{"formula": "Mn₂NaAsS", "sg": "#107", "xc": "r2SCAN", "magnetic moment per atom [μ_B/atom]": 0.00}
{"formula": "CrK₂OF₅", "sg": "#63", "xc": "r2SCAN+U", "D_calc [g/cm³]": 2.97, "energy relative to the most stable decomposition products [meV atom⁻¹]": 52}
{"formula": "PdCdCs₂Cl₆", "sg": "#225", "xc": "r2SCAN+rVV10", "highest magnetic moment on any atom [μB]": 1.13, "magnetic polarization J [T]": 0.00, "E(lowest non-FM order) − E(FM) [meV per magnetic atom]": -117.1}
{"formula": "CoLaO₃", "sg": "#15", "xc": "r2SCAN+U", "V/N [Å³/atom]": 11.5, "experiment": "CoLaO3 (Pm-3m): volume = 11.15 Å³/atom (diffraction)"}